DFT results

Formula	Symmetry	System	Functional	Result	experiment
BeCdSi2P4	I-4, #82	at 4 GPa	PBE	length of lattice vector a 5.316 Å; cell parameter along the c axis 10.38 Å; density 3.413 g/cm^3; average distance from each atom to its closest neighbor 2.237 Å; minimum first-shell distance around P 2.183 Å; maximum first-shell P–neighbour separation r_max 2.480 Å	-
PbSnNb2O6	P4/mmm, #123	-	PBEsol	length of lattice vector a 4.031 Å; cell parameter along the c axis 8.050 Å; density 7.714 g/cm^3; average distance from each atom to its closest neighbor 2.179 Å	-
HfSiC2	P3m1, #156	-	PBEsol	length of lattice vector a 3.309 Å; cell parameter along the c axis 16.54 Å; density 7.327 g/cm^3; average distance from each atom to its closest neighbor 1.974 Å	-
Fe2BiAsO6	R3, #146	no spin	PBEsol	length of lattice vector a 5.326 Å; cell parameter along the c axis 13.00 Å; density 7.668 g/cm^3; average distance from each atom to its closest neighbor 1.950 Å	-
B2NP	P-6m2, #187	at 1 GPa	r²SCAN+D3(BJ)	length of lattice vector a 2.900 Å; cell parameter along the c axis 6.997 Å; density 2.170 g/cm^3; average distance from each atom to its closest neighbor 1.674 Å; minimum first-shell distance around B 1.674 Å; maximum first-shell B–neighbour separation r_max 1.674 Å	-
NaLaSn2O6	I-42m	-2% biaxial strain in the (110) plane	PBEsol	length of lattice vector a 5.592 Å; cell parameter along the c axis 8.038 Å; density 6.549 g/cm^3; average distance from each atom to its closest neighbor 2.116 Å; minimum first-shell distance around Na 2.511 Å; maximum first-shell Na–neighbour separation r_max 2.796 Å	-
Co3NiSi8	Pm-3m, #221	-	PBE	length of lattice vector a 5.382 Å; density 4.901 g/cm^3; average distance from each atom to its closest neighbor 2.327 Å; minimum first-shell distance around Co 2.324 Å; maximum first-shell Co–neighbour separation r_max 2.324 Å	-
InTe	Fm-3m	-	LDA	length of lattice vector a 6.078 Å; density 7.171 g/cm^3; average distance from each atom to its closest neighbor 3.039 Å; minimum first-shell distance around Te 3.039 Å; maximum first-shell Te–neighbour separation r_max 3.039 Å	a = 6.16 Å (diffraction); InTe (I4/mcm): density 6.29 g/cm³ (298 K)